At the DFT (PBEsol) level, an isolated sheet of SnHfO₃ (space group R3̄, no. 148) (2-layer stack) shows an E_vac − E_VBM of 4.90 eV.
At the PET-OMat-S (machine-learned potential) level, InGaAl₂S₆ (space group Pm, no. 6) shows a formation energy from the elements of -0.80 eV atom⁻¹.
According to DFT (PBE), a neutral Pt-on-Pd antisite in L10 PdPt (space group P4/mmm, no. 123) (32-atom simulation cell, Pd-rich chemical potentials) has a defect formation energy of 0.07 eV.
At the PET-OMAD-S+D3(BJ) (machine-learned potential) level, In9Al2GaTe3Se9 (space group P31m) shows a G_H of 17.06 GPa, an isotropic Young's modulus in the Voigt–Reuss–Hill (VRH) scheme of 43.90 GPa, an ω_max(Γ) of the simulation cell of 360.6 cm-1 and an energy relative to the composition-weighted average of In₃GaTeSe₃ and In₃AlTeSe₃ in their P3m1 forms of -0.143 meV/atom.
At the r²SCAN+D4 level, Al₂NP (112̄0) (space group P3m1, no. 156) (15.7 Å thin film) shows an E_vac − E_VBM of 5.15 eV.
According to HSE06@PBE, Mo₂S₃Se (space group Pm, no. 6) has a theoretical electronic band gap of 1.34 eV. In the lab, Mo2S3Se (alloy, P63/mmc) shows an optical gap of 1.79 eV (1 layer, photoluminescence).
According to rev-vdW-DF2, an isolated sheet of PbSnS₂ (space group P2₁/m, no. 11) (1-layer slab) (remark: doubtful) has an E_vac − E_VBM of 4.87 eV.
At the DFT (PBE) level, the (111) surface of Pd (space group Fm-3m) (9.0 Å film) shows an E_vac − E_F of 5.23 eV. In experiments on the (111) surface of Pd (Fm-3m), the work function is 5.44 eV ((111) face).
At the MACE-MPA-0 (machine-learned potential) level, Zn₂SnGeO₆ (space group R3, no. 146) shows a G_H of 40.53 GPa, an isotropic Young's modulus in the Voigt–Reuss–Hill (VRH) scheme of 111.4 GPa, an ω_max(Γ) of the simulation cell of 606.5 cm-1, a ν_H of 0.375, a v_L (polycrystal) of 5.696 km s⁻¹ and a v_t (polycrystal) of 2.549 km s⁻¹.
At the DFT (PBEsol) level, Cd incorporated on the Bi sublattice in Bi₂Al₄O₉ (space group Pbam, no. 55) (1/4 substitution) shows a substitutional energy of 2.66 eV.
At the DFT (PBE) level, PdNi (101̄0) (space group R3̄m, no. 166) (3.9 Å thin film) shows an E_vac − E_F of 4.84 eV.
At the PBE+D3 level, a neutral Na-on-Ag antisite (site 1 of 2) in Ag3Na5O4 (space group I4/mmm) (24-atom cell, from the pure elements) (remark: doubtful: it includes the strain energy of another functional's geometry) shows a defect formation energy of -1.48 eV.
At the DFT-LDA level, a neutral S-on-Se antisite (site 5 of 5) in WMo3S3Se5 (space group P3m1) (36-atom cell, from the pure elements) (remark: doubtful: it includes the strain energy of another functional's geometry) shows a defect formation energy of -0.54 eV.
According to LAK, Ga incorporated on the Si sublattice in low quartz (silicon(IV) oxide) (16.7% Ga doping) has a total magnetic moment per cell of 1 Bohr magnetons and a maximum local spin moment of 0.206 Bohr magnetons.
At the rigid-ion Morse (force field) level, MgZnSc₂Al₂O₈ (space group Imm2, no. 44) shows a bulk modulus B_0 of 187 GPa.
At the PET-OMat-S (machine-learned potential) level, a neutral Hf-on-Zr antisite in a sheet of HfZrSe₄ (24 atoms per supercell, pure elements as reference) shows a defect formation energy of 0.02 eV.